{"compound": "orthorhombic Rb2Zn3GeP4", "space_group": "C222", "method": "r²SCAN", "theoretical bandgap [eV]": 0.31}
{"compound": "monoclinic calcium platinum rhodium oxide (Ca2PtRhO6)", "space_group": "P2_1/c", "method": "r²SCAN", "remark": "the magnetic order is undecided", "net magnetization [μB/atom]": 0.00}
{"compound": "ZrNb2Fe9", "space_group": "P3m1", "system": "(10-11) surface", "method": "r²SCAN", "specific surface energy [J/m²]": 2.56}
{"compound": "CoNiSb6", "space_group": "C2/m", "method": "r2SCAN+rVV10", "net magnetization [μB/atom]": 0.00}
{"compound": "orthorhombic Ni-Au-In compound NiAuIn(110) surface", "space_group": "Imma", "system": "non-spin-polarized", "method": "r²SCAN", "electron work function [eV]": 4.52}
{"compound": "MgIn2SnAs4", "space_group": "I-42m", "system": "(102) surface", "method": "RPBE", "ΔE_ads of undissociated NH3 at the RPBE level [eV]": -0.85}
{"compound": "Na2Te2O7", "space_group": "Imma", "method": "G0W0@r2SCAN", "theoretical G₀W₀ gap [eV]": 3.54}
{"compound": "tetragonal GeS2(001) surface", "space_group": "P4_2/nmc", "method": "HSE06, as a correction to r2SCAN+rVV10", "ionisation energy calculated with HSE06 [eV]": 6.37, "E_vac − EC (HSE06) [eV]": 4.02}
{"compound": "monoclinic Ti-Nb-Mo compound Ti5Nb2Mo5", "space_group": "C2/m", "method": "r²SCAN", "D_calc [g cm⁻³]": 7.69, "E_hull (compound itself excluded from the hull) [meV/atom]": 10, "E_coh per atom [eV atom⁻¹]": 5.47, "N(EF) [per eV per atom]": 0.96}
{"compound": "tetragonal Gd-Ag compound GdAg2", "space_group": "I4/mmm", "method": "r²SCAN", "net magnetization [μB/atom]": 0.00}
{"compound": "NiPt2Zn", "space_group": "Cmmm", "system": "(110) surface, slab: large", "method": "RPBE", "sulfur adsorption energy calculated with the RPBE functional [eV]": -1.52}
{"compound": "monoclinic barium cobalt manganese oxide (Ba5Co4MnO14)", "space_group": "P2_1", "system": "calcium interstitial (Ca(i))", "method": "r2SCAN+U", "single-atom calcium binding energy in the host [eV]": 3.62, "single-Ca insertion potential [V]": 1.81, "volume occupied by a single inserted Ca atom [Å3]": 17.5, "net cell magnetic moment change ΔM for one added Ca atom [Bohr magnetons]": -2}
{"compound": "orthorhombic Cu2CdSiSe3S(110) surface", "space_group": "Pmn2_1", "method": "r²SCAN", "specific surface energy [J/m²]": 0.26}
{"compound": "Na2UTiO6", "space_group": "P21/c", "system": "(001) surface", "method": "r²SCAN", "specific surface energy [J/m²]": 0.76}
{"compound": "alpha-Bi2O2(SeO3)", "method": "r2SCAN+rVV10", "average volume per atom [Å3/atom]": 15.7, "observed": "volume 15.91 Å³/atom (293 K, diffraction)"}
{"compound": "NaAlTe2", "space_group": "Ibam", "method": "r²SCAN", "formation energy from the elements [eV atom⁻¹]": -0.83}